compound	symmetry	method	volume per atom [Å3/atom]	experiment
Ba2Pd4Bi3As	P-4m2	r2SCAN+rVV10	25	-
tin dichloride difluoride	No. 2	r2SCAN+rVV10	22	-
BaAu2SiSeS3	No. 1	r2SCAN+rVV10	25	-
FePd8Zn2	No. 71	r2SCAN meta-GGA	15	-
AgPdO2	I4122	r2SCAN meta-GGA	13	-
Sr3SnBi3	No. 62	r2SCAN+rVV10	37	-
EuCuScTe3	Cmcm	r2SCAN+rVV10	27	-
Ac4N2Te2S	No. 12	r2SCAN+rVV10	29	-
Pd8AlSb2	Immm	r2SCAN meta-GGA	16	-
Ba5SiO4Cl6	No. 15	r2SCAN meta-GGA	25	volume = 24.78 Å³/atom (diffraction)
MnP5O15	No. 11	r2SCAN+U+rVV10	13	-
Ag2ZnAuF6	No. 2	r2SCAN meta-GGA	14	-
C26H34Cl2N6O4	No. 2	r2SCAN+rVV10	9	-
Cs2PSe5	No. 2	r2SCAN+rVV10	35	-
Mg2Ga8Al	No. 123	r2SCAN meta-GGA	18	-
BaMn2AsP	I4mm	r2SCAN meta-GGA	22	-